{"formula": "Sc2WN4", "sg": "Fd-3m, no. 227", "xc": "HSE06 hybrid DFT", "calculated least direct gap [eV]": 2.00, "calculated band gap with spin-orbit coupling [eV]": 1.92}
{"formula": "MgZr2SnO6", "sg": "Pc, no. 7", "xc": "r2SCAN+rVV10", "calculated least direct gap [eV]": 1.16}
{"formula": "V2P4S13", "sg": "P-1, no. 2", "xc": "r2SCAN+rVV10", "bulk modulus [GPa]": 18}
{"formula": "YBiHfO5", "sg": "P4mm, no. 99", "xc": "r2SCAN+rVV10", "formation energy [eV per atom]": -2.95}
{"formula": "silicon(IV) oxide", "sg": "I-4m2, no. 119", "experiment": "SiO2 (P42/mnm): optical gap = 8.75 eV (single crystal, 290 K, optical absorption threshold); SiO2 (crystalline silica): density = 2.66 g/cm³", "xc": "PBE0", "calculated least direct gap [eV]": 8.24, "density [g/cm³]": 1.59}
{"formula": "Pb5SnO8", "sg": "P2/m, no. 10", "xc": "HSE06 hybrid DFT", "calculated least direct gap [eV]": 2.46}
{"formula": "SrRh2Se4", "sg": "Pnma", "xc": "r2SCAN meta-GGA", "volume [Å³ per atom]": 21.1}
{"formula": "AcScHfO5", "sg": "Pbam", "xc": "r2SCAN meta-GGA", "magnetic moment [μB per atom]": 0.00}
{"formula": "MoNiIrSi2", "sg": "Pbcm, no. 57", "xc": "the learned potential PET-OMATPES, at its own relaxed structure and not DFT's", "volume in a learned potential, at its own relaxed structure [Å³ per atom]": 13.21, "formation energy in a learned potential, at its own relaxed structures [eV per atom]": -0.450, "energy above rivals in a learned potential, at its own relaxed structures [meV per atom]": 132}
{"formula": "La2MoO6", "sg": "P-3c1", "experiment": "La2MoO6 (I-42m): band gap = 3.65 eV (powder, absorption edge from reflection spectrum)", "xc": "HSE06 hybrid DFT", "calculated band gap [eV]": 3.49}
{"formula": "Cs2PtI4Cl2", "sg": "C2/m", "xc": "r2SCAN meta-GGA", "volume [Å³ per atom]": 39.7}
{"formula": "Y2TiSnO6", "sg": "P2_1/m, no. 11", "xc": "r2SCAN+rVV10", "formation energy [eV per atom]": -3.31}